NaZnAs [P6̄m2, No. 187] by DFT-PBEsol -> volume 22.4 Å³ per atom
Ti₂InN [R3m, No. 160] by PBEsol+SOC -> theoretical band gap 0.00 eV [lab value: Ti2InN (Cr2AlC type, P63/mmc): band gap 0 eV (a metal, no gap)]
MoFe8 [I4/mmm] by DFT-r2SCAN (remark: doubtful; without LO-TO splitting) -> highest zone-center phonon frequency 315 cm⁻¹
Al2SeS [Cm] by DFT (LDA) -> hole mass (harmonic mean over directions) 0.477 m_e
Ca₃In₂Sn [Cmmm, No. 65] by DFT-PBEsol -> volume 27.3 Å³ per atom
YOsH₆ [R3̄m, No. 166] by r²SCAN+SOC -> density of states within about 0.2 eV of the Fermi level 0.071 states/eV per atom, largest spin moment on one atom 0.824 μB, largest orbital moment on one atom, in size 0.004 μB
HgTe [F4̄3m, No. 216], at 2 GPa by DFT-PBEsol (remark: doubtful) -> mean lattice thermal conductivity at 300 K 1.007 W/(m K), mean lattice thermal conductivity at 300 K with a single isotope of each element 1.010 W/(m K) [lab value: HgTe (F-43m) at ambient pressure: thermal conductivity 2.5 W/(m K) (300 K)]
CuIn₂SnBi [P3m1, No. 156] by DFT-r2SCAN -> formation energy 0.09 eV per atom
NbVS₅ [Pnma, No. 62] by DFT-PBEsol -> formation energy -0.53 eV per atom
ordered Mg₀.₂₅Cd₀.₅Zn₀.₂₅Se [P4̄2m, No. 111] by PET-OMat-S (machine-learned potential) -> volume 27.5 Å³ per atom
ordered InAs₀.₂Sb₀.₈ [Cm, No. 8] by PET-MAD-S 1.6+D3(BJ) (machine-learned potential) -> shear modulus (Hill average) 21.25 GPa, Young's modulus (Hill average) 55.43 GPa, Poisson's ratio (Hill average) 0.304, Vickers hardness (empirical estimate) 3.209 GPa, longitudinal speed of sound in a polycrystal 3.634 km/s, transverse speed of sound in a polycrystal 1.928 km/s
ZrPt₂SSe₅ [P3m1, No. 156], +0.75% uniaxial strain along [0001] by LDA+SOC -> density of states within about 0.2 eV of the Fermi level 0.150 states/eV per atom